DFT results

| formula | symmetry | system | theory | remark | result | experiment |
|---|---|---|---|---|---|---|
| Nb$_2$CrN$_3$ | Immm, orthorhombic | - | DFT-PBE | - | magnetic moment 0.4 Bohr magnetons per atom | - |
| Ti$_5$Nb | Pmmm, orthorhombic | - | optB88-vdW | doubtful: it relaxed to a cell whose proportions differ from the given one's by over 8% | formation energy per atom 0.1 eV/atom | - |
| BiTaSe$_4$ | P$\bar{6}$m2, hexagonal | (0001) biaxial strain, ε = +1.5% | DFT-r2SCAN | - | N(E) within ~0.2 eV of E$_F$ 0.736 states/eV per atom | - |
| cubic Sr2RuSnO6 | Fm-3m, cubic | - | MACE-MPA-0 (machine-learned potential) | - | volume 13 A^3/atom | - |
| Ag3Sn | P-6m2 | at 2.5 GPa | SevenNet-l3i5 (machine-learned potential) | - | volume 20 A^3/atom | Ag3Sn (Pmmn) at ambient pressure: volume 18.49 Å³/atom (diffraction) |
| HfMoS$_4$ | P$\bar{6}$m2, hexagonal | - | LDA+SOC | doubtful | N(E) within ~0.2 eV of E$_F$ 0.135 states/eV per atom | - |
| NiVAsO6 | Cc | - | r2SCAN+rVV10 | doubtful: it includes the strain energy of another functional's geometry | formation energy per atom -1.8 eV/atom | - |
| TiVGe$_2$ | Pmm2, orthorhombic | - | DFT-PBE | - | lowest zone-center optical phonon frequency (negative if imaginary) 83.59 cm^-1 | - |
| cubic calcium titanium oxide | - | - | GLLB-SC | doubtful | directionally averaged hole effective mass (harmonic mean) 1.507 m0 | - |
| ordered TaGe$_{0.5}$Si$_{1.5}$ | Amm2, orthorhombic | - | MACE-MPA-0 (machine-learned potential) | - | formation energy per atom -0.3 eV/atom | - |
| Ge$_3$Si$_2$C$_3$ | Pm, monoclinic | - | PET-MAD-S 1.6 (machine-learned potential) | - | volume 14 A^3/atom | - |
| Tl3AsSe3 | R3m | - | PW91 | - | computed band gap 0.8 eV | band gap 1.3 eV |
| half-Heusler ZrCoSb | - | - | HSEsol | - | computed band gap 1.6 eV | - |
| ordered W$_{0.5}$Mo$_{0.5}$STe | P$\bar{6}$m2, hexagonal | (0001) biaxial strain, ε = -0.8% | r2SCAN+rVV10 | - | lowest zone-center optical phonon frequency (negative if imaginary) 28.21 cm^-1 | - |
| alpha-zirconium nitride chloride | Pmmn, orthorhombic | - | HSE06@PBE | - | computed minimum vertical band gap 3.140 eV | ZrNCl (R-3m): smallest direct gap 3.4 eV (at an unstated temperature, by optical absorption) |
| RbNbO3 | Amm2 | on the lattice of KNbO3 | DFT-HSE06 | - | computed minimum vertical band gap 3.941 eV | - |
| Nb$_3$WS$_4$Se$_4$ | - | two-dimensional structure, in-plane uniaxial ε = +3%, ⊥ shortest lattice translation | WC | doubtful | electron work function 5.6 eV | - |
| PtPd2NiSi4 | Pm | +2.4% biaxial strain in the (100) plane, other dimensions held | DFT-PBE | - | computed band gap 0.0 eV | - |
| AlCu | P$\bar{6}$m2, hexagonal | (0001) biaxial strain, ε = +2.4% | SevenNet-l3i5 (machine-learned potential) | - | lowest zone-center optical phonon frequency (negative if imaginary) 174.8 cm^-1 | - |
| ordered Sn$_{0.125}$Ge$_{0.25}$Si$_{0.625}$ | P3m1, trigonal | (0001) biaxial strain, ε = +0.8% | rev-vdW-DF2 | - | N(E) within ~0.2 eV of E$_F$ 0.116 states/eV per atom | - |
| palladium(II) selenide | P4$_2$/mmc, tetragonal | - | PET-OMat-S (machine-learned potential) | - | volume 23 A^3/atom | PdSe (P42/mbc): volume 19.50 Å³/atom (153 K, diffraction) |
| ordered AsGa$_{0.75}$Al$_{0.25}$N$_2$ | P3m1, trigonal | - | PET-OMat-S (machine-learned potential) | - | formation energy per atom 0.0 eV/atom | - |
| ordered Al$_{0.5}$Ga$_{0.5}$As | Pmc2$_1$, orthorhombic | - | DFT (LDA) | - | energy per atom referenced to the Pm atomic arrangement 0.916 meV/atom | - |
| ordered SnS$_{0.5}$Se$_{1.5}$ | P3m1, trigonal | - | PBE+D3(BJ) | - | formation energy per atom -0.4 eV/atom | - |
| Ag$_3$Pb$_3$AuSb | Pmm2, orthorhombic | - | DFT-PBEsol | - | volume 24 A^3/atom | - |
| PAsO4 | Cmcm | - | r2SCAN+D3(BJ)-ATM | - | directionally averaged hole effective mass (harmonic mean) 0.579 m0; isotropic shear modulus μ (Hill approximation) 49.72 GPa; Hill Young's modulus E$_H$ 125.7 GPa | - |
| TiPS3 | R-3 | +2% biaxial strain in the (0001) plane | DFT (LDA) | - | N(E) within ~0.2 eV of E$_F$ 0.542 states/eV per atom; spin polarisation in the vicinity of the Fermi level 7.77 %; maximum atom-resolved spin moment 0.347 μB | - |
| ordered Hf$_{0.25}$Zr$_{0.25}$Ti$_{0.5}$O$_2$ | Pmm2, orthorhombic | under 7.5 GPa | DFT-PBEsol | - | longest Hf–neighbour distance in the first coordination sphere 2.008 Å; volume strain ε$_V$ -3.704 % | - |
| AuCuSnBi | P3m1, trigonal | - | DFT-r2SCAN | - | formation energy per atom 0.0 eV/atom | - |
| MgZn3Se4 | Pm-3m | - | DFT-PBEsol | doubtful | N(E) within ~0.2 eV of E$_F$ 0.229 states/eV per atom | - |
| cubic sodium antimonide | - | - | GW (G0W0@PBE) | - | computed minimum vertical band gap 1.109 eV | Na3Sb (hexagonal, P63/mmc): band gap 1.1 eV (n-type photocathode) |
| In4B2P3Sb2As | Cm | - | DFT-PBEsol | - | computed band gap 0.0 eV | - |